Compound, Symmetry, Theory, Result, experiment
tetragonal Y2ScPt3Si4, P-4m2, r2SCAN, cell volume per atom 18.0 Å³/atom, -
rhombohedral InSnSbSe, R3m, r²SCAN+rVV10, real part of the dielectric constant at a wavelength of 633 nm 21; ε2 at 633 nm 8.9, -
Rb3CuCd2F9, C2/m, r2SCAN, electron m* (∥ b) 4.0 m₀; effective mass mn* for electrons 18° away from [101] 8.1 m₀, -
rhombohedral RbTaF6, R-3, r2SCAN, convex hull distance ΔE_hull 0.0 meV/atom; energy of cohesion 5.27 eV per atom; ρ 4.87 g cm⁻³; ΔEf with SOC -3.522 eV per atom, -
β-NiAl, -, r2SCAN, shear elastic modulus 84.4 GPa; elastic modulus (E) 219 GPa; lateral contraction ratio ν 0.30; ρ 6.06 g cm⁻³; modulus of hydrostatic compression 178 GPa; universal elastic anisotropy index 1.8, "shear modulus 71.5 GPa (polycrystal, 295 K), Young's modulus 206 GPa (B2), Poisson's ratio 0.31 (CsCl type (B2)), density 5.9 g/cm³ (298 K), bulk modulus 158 GPa"
orthorhombic Ba4YSbO8, Cmmm, HSE06, calculated direct band gap 4.90 eV; calculated fundamental gap including spin–orbit effects 4.69 eV; calculated Eg^dir (with SOC) 4.90 eV, -
rhombohedral TlSn(SO4)2, R-3, r2SCAN, mean Bader charge on thallium atoms 0.89 e; mean Bader charge on tin atoms 2.16 e; mean Bader charge on sulfur atoms 4.05 e; mean Bader charge on oxygen atoms -1.39 e, -
hexagonal Zr3Fe3CuGe2, P-62m, r2SCAN, CIE L* 76; a* (CIELAB colour) 1; colour coordinate b* -1; C* 1, -